Computed values

orthorhombic K4Nb2S11 (space group Pca2_1) by SCAN → mean atomic volume 26.0 Å^3/atom [measured: volume = 25.87 Å³/atom (293 K, diffraction)]